How well do first-principles methods describe KZnP (P63/mmc)?

Volume
- calculated, TM: 23.46 Å³/atom
- calculated, HSE: 24.67 Å³/atom
- calculated, GGA-PBEsol: 23.61 Å³/atom
- calculated, PET-MAD-S 1.6+D3(BJ) (machine-learned potential): 23.37 Å³/atom
- calculated, r²SCAN: 24.15 Å³/atom
- calculated, HSEsol: 23.79 Å³/atom
- calculated, PBEsol+D3: 23.31 Å³/atom
- calculated, GGA-PBE: 24.73 Å³/atom
- calculated, SCAN: 23.87 Å³/atom
- calculated, revPBE: 25.97 Å³/atom
- calculated, PET-OMAD-S (machine-learned potential): 23.73 Å³/atom
- calculated, r2SCAN+rVV10: 23.73 Å³/atom
- calculated, LDA: 22.69 Å³/atom
- calculated, PET-OMat-S+D3(BJ) (machine-learned potential): 23.75 Å³/atom
- measured: 24.48 Å³/atom (diffraction)

Lattice constant c
- calculated, r²SCAN: 10.15 Å
- calculated, HSE: 10.22 Å
- calculated, GGA-PBE: 10.22 Å
- calculated, GGA-PBEsol: 10.06 Å
- measured: 10.14 Å (diffraction)

Lattice constant a
- calculated, GGA-PBEsol: 4.042 Å
- calculated, r²SCAN: 4.06 Å
- calculated, GGA-PBE: 4.094 Å
- calculated, HSE: 4.091 Å
- measured: 4.09 Å (diffraction)